First-principles data

1. Nb1 O8 Ta2 Ti1 (space group #71), at 2 GPa: MACE-MPA-0 (machine-learned potential) volume per atom 11.7 A^3/atom
2. Mn3Ni2O7 (space group Cmcm): PBE+U volume per atom 10.9 A^3/atom
3. Se4 Ti1 W1 (space group #187): PBE+D3(BJ) volume per atom 20.4 A^3/atom
4. Ge1 Sc2 Se2 Te2 (space group #160), +3% biaxial strain in the (0001) plane: rVV10 volume per atom 28.2 A^3/atom
5. Hf1 O6 Sn1 Sr2 (space group #123), at 2.5 GPa: MACE-MPA-0 (machine-learned potential) volume per atom 13.8 A^3/atom
6. Bi2 Ge1 Te4 (space group #119): DFT-PBE volume per atom 34.1 A^3/atom; vs lab value: Bi2 Ge1 Te4 (R-3m): volume 29.61 Å³/atom (diffraction)
7. Sc2InAl2N5 (space group Imm2), Imm2 order with 68% unlike pairs: DFT-r2SCAN volume per atom 10.5 A^3/atom
8. BAlPSb (space group P3m1): MACE-MPA-0 (machine-learned potential) volume per atom 20.2 A^3/atom
9. Dy1 Mn3 P3 (space group #62): DFT-PBE volume per atom 16.0 A^3/atom
10. N3 Ti2 Zr1 (space group #139), +2% biaxial strain in the (001) plane: PET-MAD-S 1.6 (machine-learned potential) volume per atom 10.9 A^3/atom
11. Ge2 Si1 Sn1 (space group #160), +1.6% biaxial strain in the (0001) plane: GFN1-xTB (tight binding) volume per atom 26.1 A^3/atom
12. HfW2TiO8 (space group Cmmm), -0.5% uniaxial strain along [001]: DFT-PBE volume per atom 11.6 A^3/atom
13. Fe4 Ge7 Sn1 (space group #38), -1% biaxial strain in the (100) plane: DFT-PBEsol volume per atom 14.1 A^3/atom
14. S1 Se1 W1 (space group #187), +3% biaxial strain in the (0001) plane: PBE+D3(BJ) volume per atom 19.5 A^3/atom
15. Se (space group #221): BLYP volume per atom 24.6 A^3/atom; vs lab value: Se (P21/c): volume 30.28 Å³/atom (diffraction)
16. Si1 Sn1 (space group #194): DFT-PBE volume per atom 22.9 A^3/atom
17. Ag1 Cl2 Na1 (space group #123), +2.4% biaxial strain in the (110) plane: SevenNet-l3i5 (machine-learned potential) volume per atom 23.0 A^3/atom
18. Ge2 Nb1 Si2 Ti3 (space group #47), at 4 GPa: r²SCAN+rVV10 volume per atom 15.1 A^3/atom
19. As1 Mo1 P1 (space group #36): DFT-r2SCAN volume per atom 15.8 A^3/atom
20. Al1 Cu2 Ni1 (space group #65), +3% biaxial strain in the (010) plane: EAM (force field) (remark: doubtful: it relaxed to a cell whose proportions differ from the given one's by over 8%) volume per atom 13.0 A^3/atom
21. 3C-SiC (space group F-43m), +1.5% uniaxial strain along [110]: Vashishta (force field) volume per atom 10.4 A^3/atom; vs lab value: unstrained SiC (F-43m): volume 10.35 Å³/atom (diffraction)
22. Os1 Si1 (space group #194), started as wurtzite: DFT-PBE volume per atom 17.6 A^3/atom; vs lab value: Os1 Si1 (P213): volume 13.22 Å³/atom (diffraction)
23. Cs1 Na2 S3 (space group #38): DFT-PBE volume per atom 31.0 A^3/atom
24. Pt6TaGeSi (space group P-6): MACE-MPA-0 (machine-learned potential) (remark: doubtful: it relaxed to a cell whose proportions differ from the given one's by over 8%) volume per atom 15.9 A^3/atom